Crystal & Symmetry & System & Functional & Remark & Result & experiment \\
\hline
MnFePdNi & P3m1, no. 156 & - & revPBE & - & density of states within about 0.2 eV of the Fermi level 1.248 states/eV per atom; mean Fermi velocity 2.715 10⁵ m/s & - \\
TaCrCN & P3m1, no. 156 & keeping the TaMoCN lattice & r2SCAN & - & density of states within about 0.2 eV of the Fermi level 0.497 states/eV per atom; mean Fermi velocity 2.206 10⁵ m/s & - \\
YScInN3 & P3m1 & - & PBE & doubtful & hole mass (harmonic mean over directions) 0.418 m_e & - \\
wurtzite GaN & P63mc & +3.6% biaxial strain in the (11-20) plane, other dimensions held & PET-OMat-S (machine-learned potential) & - & energy relative to the unstrained cell 36.70 meV/atom; mean in-plane stress, positive in tension 12.69 GPa & - \\
nickel (Ni) & Im-3m, no. 229 & - & r2SCAN & - & volume 10.6 Å³/atom & Ni (Fm-3m): volume = 10.94 Å³/atom (293 K, diffraction) \\
TiNb4CN4 & C2/m & +3% uniaxial strain along [100] & PBEsol & - & volume 10.5 Å³/atom & - \\
Ba$_3$SrNb$_2$O$_9$ & P-3m1, no. 164 & - & PBEsol & - & volume 15.5 Å³/atom & Ba3SrNb2O9 (P63/mmc): volume = 16.33 Å³/atom (diffraction) \\
Cd$_3$Se$_2$Te & P3m1, no. 156 & (0001) plane strained biaxially by +1% & PBEsol+D3(BJ) & - & energy relative to the unstrained cell 1.337 meV/atom; mean in-plane stress, positive in tension 0.821 GPa & - \\